First-principles data

LuAu2In [Fm-3m] by RPBE → lattice constant a 7.008 Å; vs expt.: a = 6.822 Å
polar orthorhombic (Pca21) Hf0.5Zr0.5O2 with Al on 6.25% of the cation sites and compensating vacancies on 1.56% of the O sites, (001) film at -3% biaxial strain, one quasi-random Hf15Zr15Al2O63 cell by r²SCAN+rVV10 (remark: not checked against measurements) → lattice constant a 5.083 Å, lattice constant b 4.868 Å, lattice constant c 5.148 Å
Pd2In [Pnma], axes b < a < c by r2SCAN → lattice constant a 5.661 Å, lattice constant b 4.228 Å, lattice constant c 8.286 Å
NaCl-type AlN with 12.5% Zn and 12.5% Zr substitution on the cation sublattice, stress-free, one quasi-random Al36Zn6Zr6N48 cell by r2SCAN (remark: not checked against measurements) → lattice constant a 4.176 Å
HfO2 (polar orthorhombic Pca2₁) doped with Be on 3.12% of the cation sublattice and charge-balanced by vacancies on 1.56% of O sites, (001) film at +2% biaxial strain, one quasi-random Hf31BeO63 cell by LDA (remark: not checked against measurements) → lattice constant a 5.286 Å, lattice constant b 5.092 Å, lattice constant c 4.923 Å
wz-GaN:Zn,Ti with 8.33% Zn and 8.33% Ti as percentages of all cation sites, (0001) film at -2% biaxial strain, one quasi-random Ga40Zn4Ti4N48 cell by r²SCAN+rVV10 (remark: not checked against measurements) → lattice constant a 3.132 Å, lattice constant c 5.235 Å
wurtzite GaN with Lu on 16.7% of the cation sites, (0001) film at +2% biaxial strain, one quasi-random Ga40Lu8N48 cell by r²SCAN+rVV10 (remark: not checked against measurements) → lattice constant a 3.330 Å, lattice constant c 5.147 Å
wurtzite GaN doped with Be on 12.5% of cation sites and charge-compensated by vacancies on 4.17% of the N sites, stress-free, one quasi-random Ga42Be6N46 cell by r²SCAN+rVV10 (remark: not checked against measurements) → lattice constant a 3.151 Å, lattice constant c 5.129 Å
wz-GaN:Zn,Si with 4.17% Zn and 4.17% Si as percentages of all cation sites, stress-free, one quasi-random Ga44Zn2Si2N48 cell by HSE06 (remark: not checked against measurements) → lattice constant a 3.177 Å, lattice constant c 5.168 Å
O-doped rock-salt (Fm3̄m) Al0.67Sc0.33N with 6.25% O on the anion sublattice and 2.08% charge-compensating vacancies on the cation sublattice, stress-free, one quasi-random Al31Sc16N45O3 cell by r²SCAN+rVV10 (remark: not checked against measurements) → lattice constant a 4.211 Å
KTaO3 perovskite, (001) film at -2% biaxial strain, space group P4mm, pseudocubic axes a ≤ b by LDA (remark: not checked against measurements) → lattice constant a 3.878 Å, lattice constant b 3.878 Å, lattice constant c 4.013 Å, volume per formula unit 60.36 Å³, mean bond angle at the anions that join octahedra 175.1 degrees
La-doped layered hexagonal AlN (8.33% of cation sites, layers held flat), clamped to the wurtzite phase's (0001) plane at +3% biaxial strain, one quasi-random Al44La4N48 cell by r2SCAN (remark: not checked against measurements) → lattice constant a 3.279 Å, lattice constant c 4.507 Å
w-GaN:Sc with Sc at 50% of cation sites, (0001) film at +2% biaxial strain, one quasi-random Ga24Sc24N48 cell by r²SCAN+rVV10 (remark: not checked against measurements) → lattice constant a 3.451 Å, lattice constant c 4.908 Å
polar orthorhombic Hf0.5Zr0.5O2 with Ce substituting for 25% of the cations, stress-free, one quasi-random Hf12Zr12Ce8O64 cell by r2SCAN → lattice constant a 5.336 Å, lattice constant b 5.167 Å, lattice constant c 5.191 Å
Ag2ScAl [Fm-3m] by PBEsol → lattice constant a 6.511 Å; vs expt.: a = 6.564 Å (diffraction)
wurtzite Al0.75Sc0.25N with Gd on 16.7% of the cation sites, stress-free, one quasi-random Al28Sc12Gd8N48 cell by HSE06 (remark: not checked against measurements) → lattice constant a 3.356 Å, lattice constant c 5.103 Å
layered hexagonal (held flat) AlN with Sc on 8.33% of the cation sites, clamped to the wurtzite phase's (0001) plane at +3% biaxial strain, one quasi-random Al44Sc4N48 cell by r²SCAN+rVV10 (remark: not checked against measurements) → lattice constant a 3.236 Å, lattice constant c 4.276 Å
w-ZnO:Be with Be at 4.17% of cation sites, stress-free, one quasi-random Zn46Be2O48 cell by HSE06 (remark: not checked against measurements) → lattice constant a 3.224 Å, lattice constant c 5.184 Å
wurtzite GaN with Mg on 8.33% of the cation sites and Hf on 8.33% of the cation sites, (0001) film at -2% biaxial strain, one quasi-random Ga40Mg4Hf4N48 cell by PBEsol (remark: not checked against measurements) → lattice constant a 3.169 Å, lattice constant c 5.269 Å
polar orthorhombic (Pca21) HfO2 with La on 12.5% of the cation sites and compensating vacancies on 3.12% of the O sites, with the dopants clustered on neighbouring sites, stress-free, Hf28La4O62 cell by LDA (remark: not checked against measurements; the polar phase is strongly distorted) → lattice constant a 5.189 Å, lattice constant b 5.071 Å, lattice constant c 5.121 Å
rock-salt-structured MgO with Mg-site Be substitution (2 in 16 f.u.), one quasi-random cell, (001) film at 0% biaxial strain, space group Cm, pseudocubic axes a ≤ b by PBEsol (remark: not checked against measurements) → lattice constant a 4.185 Å, lattice constant b 4.199 Å, lattice constant c 4.185 Å, volume per formula unit 18.38 Å³, largest deviation of a cell angle from 90° 0.6 degrees
YHg3 [P6_3/mmc] by r2SCAN → lattice constant a 6.616 Å, lattice constant c 4.934 Å; vs expt.: a = 6.544, c = 4.873 Å (Mg3Cd type, hexagonal, powder X-ray diffraction)
w-Al0.67Sc0.33N:La with La at 4.17% of cation sites, stress-free, one quasi-random Al30Sc16La2N48 cell by r2SCAN (remark: not checked against measurements) → lattice constant a 3.300 Å, lattice constant c 5.058 Å
Au [Fm-3m] by r2SCAN → lattice constant a 4.125 Å; vs expt.: a = 4.08 Å (fcc)
Gd-substituted Al0.83Sc0.17N in the rocksalt structure (Gd cation-site fraction 2.08%), stress-free, one quasi-random Al39Sc8GdN48 cell by r²SCAN+rVV10 (remark: not checked against measurements) → lattice constant a 4.156 Å
In-doped zinc-blende AlN (41.7% of cations replaced), stress-free, one quasi-random Al28In20N48 cell by r²SCAN+rVV10 (remark: not checked against measurements) → lattice constant a 4.615 Å
w-Al0.67Sc0.33N:La with La at 16.7% of cation sites, (0001) film at +2% biaxial strain, one quasi-random Al24Sc16La8N48 cell by PBEsol (remark: not checked against measurements) → lattice constant a 3.488 Å, lattice constant c 4.997 Å
C14 YOs2 [P63/mmc] by r2SCAN → lattice constant a 5.276 Å, lattice constant c 8.898 Å; vs expt.: a = 5.303, c = 8.786 Å (MgZn2 type)
w-AlN:Yb with Yb at 4.17% of cation sites, stress-free, one quasi-random Al46Yb2N48 cell by r2SCAN (remark: not checked against measurements) → lattice constant a 3.134 Å, lattice constant c 5.005 Å
CaAu4Cd2 [I4/mmm] by r2SCAN → lattice constant a 7.154 Å, lattice constant c 5.555 Å; vs expt.: a = 7.107, c = 5.502 Å (single crystal, single-crystal X-ray diffraction)
NaCl-type SnSb by r2SCAN (remark: without dispersion, so weakly bound layers or chains may lie too far apart) → lattice constant a 6.137 Å; vs expt.: a = 6.142 Å (cubic B1)
Ca-Si co-doped h-BN-like AlN (8.33% Ca, 8.33% Si of cation sites), constrained to be planar, clamped to the wurtzite phase's (0001) plane at -1% biaxial strain, one quasi-random Al40Ca4Si4N48 cell by r2SCAN (remark: not checked against measurements) → lattice constant a 3.113 Å, lattice constant c 4.579 Å